{"compound": "Zr4FeIr3", "space_group": "I4/mmm, No. 139", "method": "r²SCAN", "volume [Å³ per atom]": 18}
{"compound": "Bi2PS", "space_group": "R-3m, No. 166", "method": "N12", "volume [Å³ per atom]": 24}
{"compound": "C6H10INO2", "space_group": "P-1, No. 2", "system": "at p = 4 GPa", "method": "HSE06+D3(BJ)", "volume [Å³ per atom]": 8, "experiment": "C6H10INO2 (P-1) at ambient pressure: volume 10.57 Å³/atom (293 K, diffraction)"}
{"compound": "TiSn2TaSe3S5", "space_group": "Pm, No. 6", "method": "rev-vdW-DF2", "volume [Å³ per atom]": 23}
{"compound": "AgBiSb2Te4", "space_group": "Cmmm, No. 65", "method": "MACE-MPA-0 (machine-learned potential)", "volume [Å³ per atom]": 31}
{"compound": "Zr4TiO5", "space_group": "C2/m", "method": "PBEsol", "volume [Å³ per atom]": 13}
{"compound": "LuNiGa5", "space_group": "P4/mmm, No. 123", "method": "PBEsol", "volume [Å³ per atom]": 16}
{"compound": "ScWO4", "space_group": "I41/a, No. 88", "method": "PET-MAD-S 1.6 (machine-learned potential)", "volume [Å³ per atom]": 11}
{"compound": "IrPtNiGa", "space_group": "P4/nmm", "method": "HISS", "remark": "doubtful: it relaxed to a cell whose proportions differ from the given one's by over 8%", "volume [Å³ per atom]": 14}
{"compound": "ordered In0.25Al0.75P0.75Sb0.25", "space_group": "Pmm2, No. 25", "method": "r²SCAN", "volume [Å³ per atom]": 24}
{"compound": "Ag2SbGaTe4", "space_group": "C2, No. 5", "method": "r²SCAN", "volume [Å³ per atom]": 34}
{"compound": "Ba2RuNbO6", "space_group": "P4/mmm, No. 123", "system": "P4/mmm ordered phase, 67% dissimilar pairs", "method": "PBEsol", "remark": "doubtful", "volume [Å³ per atom]": 13}
{"compound": "Cr3Ga", "space_group": "Pm-3n, No. 223", "method": "PET-OMat-S (machine-learned potential)", "volume [Å³ per atom]": 12, "experiment": "volume 12.58 Å³/atom (diffraction)"}
{"compound": "Mn5Au", "space_group": "P-62m, No. 189", "method": "PBEsol", "volume [Å³ per atom]": 11}
{"compound": "Lu6TaO12", "space_group": "R-3", "system": "-2% biaxial strain in the (0001) plane", "method": "PET-OMat-S (machine-learned potential)", "volume [Å³ per atom]": 13}
{"compound": "Pd3O8", "space_group": "R-3", "method": "r²SCAN", "volume [Å³ per atom]": 11}